{"compound": "AuScW2N4", "space_group": "R-3m", "system": "(10-14) surface", "method": "DFT-r2SCAN", "work function φ [eV]": 4.7}
{"compound": "orthorhombic samarium aluminate(100) slab", "method": "DFT-r2SCAN", "surface energy per unit area [J/m²]": 1.8}
{"compound": "ScP2O2N3", "space_group": "P21/c", "method": "DFT-r2SCAN", "magnetization M [Bohr magnetons per atom]": 0.0}
{"compound": "Ag5Hf2F13", "space_group": "P-1", "method": "r2SCAN+rVV10", "bulk elastic modulus [GPa]": 80}
{"compound": "copper molybdate-III", "method": "r2SCAN+U", "volume per atom [Å^3/atom]": 11, "experiment": "volume 11.13 Å³/atom (diffraction)"}
{"compound": "Hf3Pt", "space_group": "Pm-3n", "method": "DFT-r2SCAN", "volume per atom [Å^3/atom]": 19}
{"compound": "ZnSi2CN2", "space_group": "P63mc", "method": "r2SCAN+rVV10", "ΔH_f [eV per atom]": -0.8}
{"compound": "Ga2SbAsSe2", "space_group": "P3m1", "method": "DFT-r2SCAN", "volume per atom [Å^3/atom]": 28}